Calculated properties

DFT-PBEsol gives InAlPAs (space group Pmm2) (-1.5% biaxial strain in the (001) plane) a cell volume per atom of 23.7 Å³/atom. DFT-PBE gives hexagonal Fe2STe (space group P-6m2) a unit-cell edge length a of 3.788 Å, a volumetric mass density of 6.745 g/cc and an average nearest-neighbour interatomic distance of 2.427 Å. DFT-PBE gives rhombohedral F12HfWZr2 (space group R-3m) a density of electronic states g(E) within roughly 0.4 eV on either side of the Fermi level of 0.564 states/eV per atom. DFT-r2SCAN gives orthorhombic F7InNi3 (space group Imma) a magnetization M of 0.00 μB per atom. DFT-PBE gives trigonal Cu2GaInO4 (space group P-3m1) ((10-10) in-plane biaxial strain of +2.4%) a cell volume per atom of 13.1 Å³/atom. r²SCAN+D3(BJ) gives monoclinic HfO8Si2Ta (space group C2/m) a cell volume per atom of 12.2 Å³/atom. r²SCAN+D3(BJ) gives BiBr (space group C2/m) a volumetric mass density of 6.852 g/cc, an average nearest-neighbour interatomic distance of 2.940 Å, a unit-cell edge length a of 13.70 Å, a lattice parameter b of 4.239 Å, a c-axis lattice parameter of 10.21 Å and a lattice parameter β (conventional cell) of 109.2 degrees. DFT-PBE gives tetragonal LaNaO6Zr2 (space group I-42m) ((001) in-plane biaxial strain of -1%) a strain perpendicular to the (001) plane of 0.636 %. optB86b-vdW gives orthorhombic CuH4P (space group Cmmm) (P = 4 GPa) a cell volume per atom of 7.7 Å³/atom. DFT-PBEsol gives L10 NiFe (space group P4/mmm) (+1.8% shear strain between [110] and [001]) an average nearest-neighbour interatomic distance of 2.460 Å, a shortest Ni–neighbor distance in the first coordination shell of 2.460 Å and a longest Ni bond length in the first coordination shell of 2.505 Å. PET-OMat-S (machine-learned potential) predicts that trigonal MoN2Ti (space group P3m1) has a shear sound speed (polycrystalline) of 4.989 km s⁻¹ and a θD from the mean sound velocity of 767.2 K. DFT-PBE gives BaHgFeAs2 (space group F222) a volumetric mass density of 7.408 g/cc, an average nearest-neighbour interatomic distance of 2.829 Å, a unit-cell edge length a of 6.049 Å, a lattice parameter b of 6.058 Å, a c-axis lattice parameter of 13.30 Å and a mean distance d_avg of the 4 nearest atoms from the Hg site of 2.664 Å. DFT-PBE predicts that cubic HfO2 (space group Fm-3m) has a cell volume per atom of 11.0 Å³/atom. Measurements on HfO2 (Fm-3m) find a volume of 11.15 Å³/atom (diffraction). SevenNet-l3i5 (machine-learned potential) predicts that tetragonal CoHf2Mn (space group P4/mmm) (P4/mmm-ordered, unlike-pair fraction 67%) has a ΔE relative to the P4/mmm ordered structure (33% unlike pairs) of 23.29 meV/atom. DFT-PBE predicts that rhombohedral AuBrIK (space group R3m) (P = 1.5 GPa) (remark: doubtful: the gap is so narrow that the bands may be inverted) has a mh* (harmonic average over directions) of 0.282 m_0. HSE06@PBE predicts that tetragonal HfO6SnSr2 (space group P4/mmm) (P = 5 GPa) has a calculated smallest direct gap of 5.178 eV. DFT-PBEsol gives monoclinic MoTaW2 (space group C2/m) (C2/m-ordered, unlike-pair fraction 67%) a ΔE relative to the C2/m ordered structure (44% unlike pairs) of -8.574 meV/atom. DFT-PBEsol gives orthorhombic As2In3Sb (space group Imm2) a G_Hill of 24.11 GPa, a VRH-averaged elastic modulus E of 62.46 GPa, a Poisson's ratio (Voigt–Reuss–Hill average) of 0.295, a HV (empirical estimate) of 3.641 GPa, a longitudinal wave speed cL in a polycrystal of 3.838 km s⁻¹ and a shear sound speed (polycrystalline) of 2.069 km s⁻¹. r²SCAN+rVV10 gives ReHfTe4 (space group P3m1) a density of electronic states g(E) within roughly 0.2 eV on either side of the Fermi level of 0.535 states/eV per atom, a spin polarisation near the Fermi level of 14.94 % and a highest spin magnetic moment among all atomic sites of 1.787 μ_B. HSE06@PBE predicts that trigonal AlInN2 (space group P3m1) has a calculated energy band gap of 1.62 eV. Experimentally, Al0.5In0.5N (alloy, wurtzite, P63mc) has an optical gap of 2.56 eV (film, sputtered on sapphire, degenerate n-type 10^20-10^21 cm-3, Burstein-Moss shifted). DFT-r2SCAN predicts that a free-standing 2D crystal of BiSbSe3 (biaxially strained in plane by +2.4%) has an elastic strain energy of 8.986 meV/atom and a mean in-plane 2D stress (positive = tensile) of 2.041 N/m. DFT-PBE gives tetragonal FeGeNi2 (space group P4/mmm) ((001) in-plane biaxial strain of -2%) (remark: not the ground state) a cell volume per atom of 11.5 Å³/atom. GW (G0W0 from PBE) predicts that KTlBr2 (space group P-3m1) has a calculated smallest direct gap of 5.071 eV. SevenNet-0 (machine-learned potential) gives In5AlP6 (space group Cm) (+1.5% uniaxial strain along [001]) a cell volume per atom of 25.5 Å³/atom.